As measured, SrTiO3 (Pm-3m) has an electronic permittivity of 5.1 (cubic perovskite, single crystal, ellipsometry) and a refractive index of 2.409 (single crystal, at 589 nm, Verneuil boule). As measured, SrTiO3 (phase not stated) has a size of the birefringence of 0.001 (single crystal, 99% 18O-substituted, ferroelectric, approximate low-temperature maximum, zero field, rotating analyzer). PBE gives cubic strontium titanium trioxide (Pm-3m, no. 221) a mean electronic relative permittivity of 6.335, a long-wavelength refractive index (mean over directions) of 2.517 and a birefringence (extraordinary less ordinary index) of 0.000.
PBEsol predicts that Rb2AgSbCl6 (Fm-3m) has a mean electronic relative permittivity of 4.743, a long-wavelength refractive index (mean over directions) of 2.178 and a birefringence (extraordinary less ordinary index) of 0.000.
PBE gives cadmium metastannate (C2/m, no. 12) (remark: doubtful) a mean electronic relative permittivity of 5.599 and a long-wavelength refractive index (mean over directions) of 2.366.
As measured, BeTe (F-43m) has an electronic permittivity of 7 (zinc blende, 298 K, infrared reflection) and a refractive index of 2.65 (at 589 nm). PBEsol gives B3 beryllium telluride a mean electronic relative permittivity of 7.611, a long-wavelength refractive index (mean over directions) of 2.759 and a birefringence (extraordinary less ordinary index) of 0.000.
As measured, LiTaO3 (R3c) has an electronic permittivity of 4.75 (single crystal, at 500 nm, along c, square of index near 500 nm, not long-wavelength limit), a refractive index of 2.18 (at 633 nm, zero field) and a size of the birefringence of 0.002 (at 632.8 nm). PBE gives LiNbO3-type lithium metatantalate a mean electronic relative permittivity of 5.075, a long-wavelength refractive index (mean over directions) of 2.253 and a birefringence (extraordinary less ordinary index) of 0.022.
PBEsol predicts that La2TaNbO8 (P2, no. 3) has a mean electronic relative permittivity of 4.888 and a long-wavelength refractive index (mean over directions) of 2.211.
PBE predicts that GeSn2SiO8 (Imm2, no. 44) has a mean electronic relative permittivity of 4.402 and a long-wavelength refractive index (mean over directions) of 2.098.
PBEsol predicts that CsKPdF6 (F-43m, no. 216) has a mean electronic relative permittivity of 2.345, a long-wavelength refractive index (mean over directions) of 1.531 and a birefringence (extraordinary less ordinary index) of 0.000.
PBEsol gives Y2Sc2In3N7 (Imm2, no. 44) (remark: doubtful) a mean electronic relative permittivity of 9.748 and a long-wavelength refractive index (mean over directions) of 3.122.
PBEsol predicts that Mg2CdZnS3O (Pm, no. 6) (remark: doubtful) has a mean electronic relative permittivity of 5.085 and a long-wavelength refractive index (mean over directions) of 2.255.
PBE gives MgCdZn2O4 (P3m1, no. 156) (remark: doubtful) a mean electronic relative permittivity of 5.497 and a long-wavelength refractive index (mean over directions) of 2.345.
PBEsol gives Na3LiH4 (Pm-3m) a mean electronic relative permittivity of 3.414.